Calculated properties

La4Cu6MnS10 [P-1] was studied in revPBE+D3 (remark: D3 may have made this false), where its lattice parameter a equals 6.362 angstrom, its b-axis length equals 7.229 angstrom, its c equals 8.710 angstrom, its α equals 83.24 degrees, its β angle equals 74.36 degrees and its interaxial angle gamma equals 89.98 degrees.

Within PBE0, baghdadite (Ca3ZrSi2O9) is found to have a lattice parameter a of 7.376 angstrom, a b-axis length of 10.201 angstrom, a c of 10.433 angstrom and a β angle of 91.16 degrees.

chalcopyrite cadmium germanium arsenide was studied in PBE, where its lattice parameter a equals 6.055 angstrom and its c equals 11.483 angstrom. As measured, it has a = 5.943 Å.

rock-salt RbF [Fm-3m] was studied in rVV10, where its lattice parameter a equals 5.632 angstrom. When RbF (Fm-3m) is measured, a = 5.66 Å (rock-salt).

Cu12Sb4S13 [I-43m] was studied in r²SCAN0, where its lattice parameter a equals 10.350 angstrom. When it is measured, a = 10.327 Å (tetrahedrite, 298 K, X-ray diffraction).

Within r²SCAN+rVV10, wurtzite-stannite copper cadmium germanium sulfide [Pmn21] is found to have a lattice parameter a of 7.665 angstrom, a b-axis length of 6.502 angstrom and a c of 6.271 angstrom. When it is measured, a = 7.702, b = 6.549, c = 6.293 Å (orthorhombic wurtzite-like, diffraction, on the paper's own axes).

Ba9SrTi10O30 [P4] was studied in BLYP (remark: it relaxed far from the starting structure), where its lattice parameter a equals 8.827 angstrom and its c equals 9.256 angstrom.

Within BEEF-vdW, zinc telluride (ZnTe) is found to have a lattice parameter a of 6.231 angstrom. As measured, ZnTe (F-43m) has a = 6.1 Å (cubic).

Within r²SCAN-L, D023 zirconium trialuminide [I4/mmm] is found to have a lattice parameter a of 3.990 angstrom and a c of 17.190 angstrom. As measured, it has a = 4.01, c = 17.29 Å (ZrAl3 type (D0_23)).

Within PBEsol, antimony(III) oxide (Sb2O3) [Fd-3m] is found to have a lattice parameter a of 11.065 angstrom. As measured, Sb2O3 (Fd-3m) has a = 11.152 Å (senarmontite, cubic, 299 K).

Within revTPSS, brunogeierite (iron orthogermanate) is found to have a lattice parameter a of 8.402 angstrom. Experiment gives it a = 8.411 Å (spinel, normal spinel).

Ni2TiAl [Fm-3m] was studied in vdW-DF2, where its lattice parameter a equals 5.997 angstrom. In experiments on Ni2TiAl (Fm-3m), a = 5.87 Å (Cu2AlMn type (L21)).

delafossite copper gallium oxide [R-3m] was studied in r²SCAN+D4, where its lattice parameter a equals 2.954 angstrom and its c equals 17.120 angstrom. In experiments on CuGaO2 (R-3m), a = 2.977, c = 17.171 Å (delafossite).

Sr-åkermanite (strontium magnesium disilicate) was studied in r2SCAN, where its lattice parameter a equals 8.010 angstrom. When Sr2MgSi2O7 (P-421m) is measured, a = 8.011, c = 5.164 Å (295 K, powder XRD).

Within HSEsol, C15 GdFe2 is found to have a lattice parameter a of 7.398 angstrom. As measured, it has a = 7.39 Å (MgCu2 type (C15), X-ray diffraction).

orthorhombic iodine [Cmce] was studied in r2SCAN, where its lattice parameter a equals 7.768 angstrom, its b-axis length equals 4.603 angstrom and its c equals 9.814 angstrom. In experiments on it, a = 4.79 Å (oC8, on the paper's own axes).

beta-lithium gallium oxide was studied in PBE+D3, where its lattice parameter a equals 5.413 angstrom, its b-axis length equals 6.357 angstrom and its c equals 5.027 angstrom. Experiment gives LiGaO2 (Pna21) a = 5.406, c = 5.013 Å (on the paper's own axes).

rock-salt YS [Fm-3m] was studied in HSEsol, where its lattice parameter a equals 5.458 angstrom. When it is measured, a = 5.49 Å.

Within AM05, EuIrGe3 [I4mm] is found to have a lattice parameter a of 4.381 angstrom and a c of 9.985 angstrom. In experiments on it, a = 4.43, c = 10.041 Å (tetragonal BaNiSn3-type, powder XRD).

molybdenum oxydichloride (MoOCl2) [C2/m] was studied in r²SCAN+rVV10, where its lattice parameter a equals 12.844 angstrom, its b-axis length equals 3.756 angstrom, its c equals 6.517 angstrom and its β angle equals 105.48 degrees. When MoOCl2 (C2/m) is measured, a = 12.721, b = 3.755, c = 6.524 Å (monoclinic NbOCl2-type layered, on the paper's own axes).

Within vdW-DF3-opt2, NaAsSe2 [Pbca] is found to have a lattice parameter a of 5.805 angstrom, a b-axis length of 24.035 angstrom and a c of 11.786 angstrom. In experiments on NaAsSe2 (Pbca), a = 5.83, b = 24.27, c = 11.82 Å (diffraction, on the paper's own axes).

HoAu2 [I4/mmm] was studied in PBEsol, where its lattice parameter a equals 3.662 angstrom and its c equals 8.888 angstrom. Measurements on it find a = 3.676, c = 8.934 Å (CaC2 type).

Within vdW-DF3-opt2, copper(I) nitride (Cu3N) [Pm-3m] is found to have a lattice parameter a of 3.803 angstrom. Experiment gives it a = 3.817 Å (anti-ReO3).

Within PBEsol, Ba4Cu3Ge20 clathrate is found to have a lattice parameter a of 10.618 angstrom. Experimentally, it has a = 10.676 Å (diffraction).

Within vdW-DF2, Sr2ZnSn2OS6 [P-421m] is found to have a lattice parameter a of 9.934 angstrom and a c of 6.531 angstrom. As measured, it has a = 9.664, c = 6.33 Å (tetragonal).

antifluorite potassium telluride was studied in BLYP, where its lattice parameter a equals 8.356 angstrom. Measurements on it find a = 8.15 Å (fluorite, X-ray diffraction).

Within revPBE, LiBO2 [P21/c] is found to have a lattice parameter a of 5.707 angstrom, a b-axis length of 4.421 angstrom, a c of 6.933 angstrom and a β angle of 108.56 degrees. Measurements on it find a = 5.853, b = 4.346 Å (monoclinic, infinite BO2 chains, single crystal, P2_1/c setting, single-crystal XRD, on the paper's own axes).

Cs2ZnGe3Se8 [P212121] was studied in vdW-DF3-opt2, where its lattice parameter a equals 7.573 angstrom, its b-axis length equals 12.305 angstrom and its c equals 17.770 angstrom. When it is measured, a = 7.576, b = 12.619, c = 17.654 Å (293 K, diffraction, on the paper's own axes).

Within r²SCAN-L, AgAsSe2 [R-3m] is found to have a lattice parameter a of 3.908 angstrom and a c of 19.759 angstrom. As measured, it has a = 3.915, c = 20.376 Å (diffraction).

ScAg2 [I4/mmm] was studied in r²SCANh, where its lattice parameter a equals 3.529 angstrom and its c equals 8.926 angstrom. When it is measured, a = 3.519, c = 8.992 Å (MoSi2 type).

antimony(V) oxide (Sb2O5) [C2/c] was studied in PBE0, where its lattice parameter a equals 12.673 angstrom, its b-axis length equals 4.798 angstrom, its c equals 5.439 angstrom and its β angle equals 103.70 degrees. As measured, it has a = 12.65, b = 4.78, c = 5.42 Å (powder, X-ray diffraction, on the paper's own axes).

Within B3LYP, rock salt barium sulphide is found to have a lattice parameter a of 6.499 angstrom. In the lab, BaS (Fm-3m) shows a = 6.384 Å.